Computed values

SevenNet-l3i5 (machine-learned potential) gives iron manganese silicide (Fe5MnSi2) (No. 115) a shear modulus (Hill average) of 68.55 GPa, a Young's modulus (Hill average) of 187.7 GPa, an elastic constant C11 of 394.4 GPa, an elastic constant C12 of 106.3 GPa, an elastic constant C13 of 224.8 GPa and an elastic constant C33 of 254.2 GPa.

PBEsol gives Cr3Si-type Mo3Pt (under an applied pressure of 20 GPa) a volume of 14.3 Å³ per atom. Measurements on Mo3Pt (Pm-3n) at ambient pressure find a volume of 15.50 Å³/atom (diffraction).

r2SCAN predicts that trirutile Bi2MgO6 (+2% equibiaxial strain in (001), other strain components zero) has an energy relative to the unstrained cell of 7.664 meV/atom and a mean in-plane stress, positive in tension of 5.114 GPa.

SevenNet-0 (machine-learned potential) gives TiMoCo6 intermetallic (No. 123) (ordering with P4/mmm symmetry, 33% of pairs unlike) an energy relative to the Fm-3m order of 40.50 meV/atom.

r2SCAN predicts that lead gallium tantalum oxide (Pb4GaTaO8) (No. 65) (under an applied pressure of 4 GPa) has a hole mass (harmonic mean over directions) of 0.523 m_e.

RPA@PBEsol gives RuCo4NiAl2 intermetallic (No. 166) (remark: doubtful: it includes the strain energy of another functional's geometry) an energy of formation of -0.12 eV per atom.

rVV10 predicts that CO2 (P42/mnm) (started as P42/mnm) has an energy relative to the Pa-3 structure of 7.15 meV/atom.

HSE06 predicts that Ge4Se5Sn (No. 71) has a calculated band gap of 0.00 eV.

HSE06 gives Cd4MnPd5 intermetallic (No. 123) (collinear AFM, moments changing sign from one (110) plane to the next) a volume of 16.8 Å³ per atom.

r2SCAN+D3(BJ) gives C10H2I2O2S2 (No. 14) (under an applied pressure of 4.5 GPa) a volume of 13.3 Å³ per atom. As measured, C10H2I2O2S2 (P21/c) at ambient pressure has a volume of 16.37 Å³/atom (93 K, diffraction).

LAK predicts that lead tin titanium oxide (Pb2SnTi3O9) (No. 65) (remark: doubtful: it includes the strain energy of another functional's geometry) has an energy of formation of -2.57 eV per atom.

PET-MAD-S 1.6 (machine-learned potential) gives Rb2Ag2TiSe4 (C222) a shear modulus (Hill average) of 11.64 GPa, a Young's modulus (Hill average) of 29.99 GPa, a Poisson's ratio (Hill average) of 0.288, a longitudinal speed of sound in a polycrystal of 2.864 km/s, a transverse speed of sound in a polycrystal of 1.563 km/s and an elastic Debye temperature of 168.8 K.

PBEsol predicts that palladium platinum nickel germanide (PdPt2NiGe2) (No. 156) (under an applied pressure of 1.5 GPa) has a density of states within about 0.2 eV of the Fermi level of 0.397 states/eV per atom.

r2SCAN predicts that lanthanum gold zinc silicide (LaAuZn2Si) (No. 44) has a lattice constant a of 4.266 Å, a lattice constant b of 4.298 Å, a lattice constant c of 10.55 Å, a density of 8.494 g/cm³, a mean distance to the nearest neighbour of 2.642 Å and a shortest distance from Au to its first shell of neighbours of 2.532 Å.

HSE06+D3(BJ) gives α-Bi2SeO5 (Aem2) a calculated smallest direct gap of 4.134 eV.

r2SCAN predicts that rubidium potassium niobium oxide (Rb2KNb3O9) (No. 156) (under an applied pressure of 12 GPa) has a median energy of the optical transitions of 6.106 eV.

PBEsol predicts that Cd9Li intermetallic (No. 47) has a density of states within about 0.2 eV of the Fermi level of 0.323 states/eV per atom.

PBEsol predicts that 2H-SZn (remark: without LO-TO splitting) has a top optical phonon of 338 cm⁻¹. As measured, SZn (F-43m) has a highest zone-centre phonon of 276.9 cm⁻¹ (inelastic neutron scattering at room temperature).

PBEsol gives Be2Ge2P3Sb (No. 5) (cell parameters taken from Be2Ge2P3As) a calculated band gap of 0.16 eV.

PBEsol gives BaPd3Ge (Imma) a density of states within about 0.2 eV of the Fermi level of 0.442 states/eV per atom, a shear modulus (Hill average) of 29.24 GPa, a Young's modulus (Hill average) of 78.97 GPa, a Poisson's ratio (Hill average) of 0.350, a longitudinal speed of sound in a polycrystal of 3.911 km/s and a transverse speed of sound in a polycrystal of 1.877 km/s.

vdW-DF2 predicts that cesium manganese antimonide (CsMnSb) (No. 129) has a calculated band gap of 0.49 eV.

r2SCAN gives FeCuGa2 intermetallic (No. 123) (uniaxial strain ∥ [001]: +2.4%) (remark: doubtful: it relaxed to a cell whose proportions differ from the given one's by over 8%) a density of states within about 0.2 eV of the Fermi level of 0.329 states/eV per atom, a mean Fermi velocity of 6.422 10⁵ m/s, a spin polarisation near the Fermi level of -12.38 %, a largest spin moment on one atom of 2.519 μB, an energy relative to the unstrained cell of 1.562 meV/atom and a uniaxial stress, positive in tension of 2.224 GPa.

GW (G0W0 from r2SCAN) predicts that LaSO (Cmce) (+2.4% shear strain between [100] and [001]) has a calculated band gap of 3.07 eV. When LaSO (Cmce) is measured, the optical gap is 2.56 eV (the onset of absorption within the sulphur pairs, at an unstated temperature, by diffuse reflectance, on a powder).

r2SCAN gives MnNi2Al intermetallic (No. 123) a net moment of 1.18 μB per atom.

SevenNet-0 (machine-learned potential) gives Nb2Co8NiGa (P3m1) a lowest optical phonon at the zone centre (negative if imaginary) of -47.46 cm⁻¹.

TASK gives Cs4Cu2PSb (No. 38) a mean electron mass of 0.49 electron masses.

LDA predicts that CMoSn2WY2 (No. 8) (remark: doubtful: it includes the strain energy of another functional's geometry) has an energy of formation of -0.38 eV per atom.

HSE06 predicts that MgZn5Se2Te4 (P3m1) (+2.25% uniaxial strain along [1-100]) has a calculated smallest direct gap of 1.597 eV, an energy relative to the unstrained cell of 2.459 meV/atom and a uniaxial stress, positive in tension of 1.337 GPa.

r2SCAN predicts that AsFeO4 (No. 5) (cell parameters taken from FePO4) has a largest spin moment on one atom of 4.006 μB. As measured, unstrained AsFeO4 (P21/c) has an ordered moment of 4.01 μB (for Fe, 4.2 K, time-of-flight neutron powder diffraction).

r2SCAN+SOC gives Ta3NbRu2 (Pm) a density of states within about 0.4 eV of the Fermi level of 0.770 states/eV per atom.

r2SCAN gives InSiTe3 (P-31m) a median energy of the optical transitions of 3.611 eV.

OFR2 predicts that LaZrC2 (R-3m) has a calculated band gap of 0.00 eV.